NiCu6Zn in P4/mmm
functional: LDA
remark: doubtful: it includes the strain energy of another functional's geometry
formation energy: -0.03 eV/atom

SnSi4 in I41/amd
functional: HSE06
bulk modulus B_0: 83 GPa

Cd3GeS3Te in Amm2, -1.5% biaxial strain in the (001) plane
functional: GLLB-SC
orientationally averaged effective hole mass (harmonic average): 0.659 m_e

Co3Ni3Cu2 in Pmn21
functional: BEEF-vdW
mean density of states in a window of roughly ±0.4 eV centred on E_F: 1.109 states/eV per atom
DOS spin polarization near E_F: -68.79 %
largest local spin magnetic moment μ_spin: 1.673 Bohr magnetons

YbCoIn2 in Cmcm
functional: HSE06
remark: doubtful
mean density of states in a window of roughly ±0.2 eV centred on E_F: 0.548 states/eV per atom

Sc3Ag3VSe8 in R-3m
functional: r2SCAN
formation energy: -1.14 eV/atom

CuAu-ordered CuInS2 in P-4m2
functional: MGGAC
orientationally averaged effective hole mass (harmonic average): 0.450 m_e
median energy of optical transitions: 5.409 eV
expt.: CuInS2 (roquesite, I-42d): hole mass = 1.3 m_e (Hall effect)

C2H6Hg in P21/c
functional: r2SCAN+D3(BJ)
theoretical E_g^dir: 4.596 eV

CuClI in P-1, +0.75% uniaxial strain along [100]
functional: r2SCAN+D3(BJ)
cell volume per atom: 25.8 Å^3/atom

YAuSn2S4 in P2/m
functional: LAK
remark: doubtful: it includes the strain energy of another functional's geometry
formation energy: -0.79 eV/atom

TiRhCoGe in R3m, +1.6% biaxial strain in the (0001) plane, other dimensions held
functional: HSE06
magnetization M: 0.00 Bohr magnetons per atom

Ge3S4Te2 in P3m1
functional: optB88-vdW
mean density of states in a window of roughly ±0.2 eV centred on E_F: 0.484 states/eV per atom

UHf2O6 in C2/m
functional: PBEsol
average of the 6 shortest interatomic distances from the Hf site: 2.070 Å

NaVO2 in P2/c
functional: HSE06
magnetization M: 0.00 Bohr magnetons per atom

BeSe2 in Pa-3, at 2 GPa
functional: GFN1-xTB (tight binding)
cell volume per atom: 16.3 Å^3/atom

CaMgAsO4F in C2/c
functional: HSE06
theoretical band gap: 6.23 eV

RhNiAgTi3 in Amm2
functional: MACE-MPA-0 (machine-learned potential)
cell volume per atom: 15.3 Å^3/atom

NdOI in P4/nmm
functional: rVV10
density: 6.247 g/cm3
average nearest-neighbor distance: 2.720 Å
unit-cell edge length a: 4.103 Å
unit-cell edge length c: 9.070 Å
average of the 4 shortest interatomic distances from the Nd site: 2.355 Å
expt.: a = 4.051, c = 9.172 Å

RuCu2 in Cmcm
functional: MACE-MPA-0 (machine-learned potential)
bulk modulus B_0: 181 GPa

TaWIrCo5 in Amm2
functional: PET-OMat-S (machine-learned potential)
lowest optical-branch frequency at the BZ center (negative for an imaginary mode): 94.12 cm⁻¹

In3LaAs2 in P-3m1, on the lattice of Li3LaAs2
functional: r2SCAN
theoretical band gap: 0.00 eV

Fe3Co2PdNi6 in Pmm2
functional: EAM (force field)
lowest optical-branch frequency at the BZ center (negative for an imaginary mode): 96.58 cm⁻¹

Pb2HgSnS4 in R-3m
functional: DD-r2SCANH
theoretical E_g^dir: 0.707 eV

C16H20S2 in P-1, at 2 GPa
functional: HSE06+D3(BJ)
theoretical band gap: 3.21 eV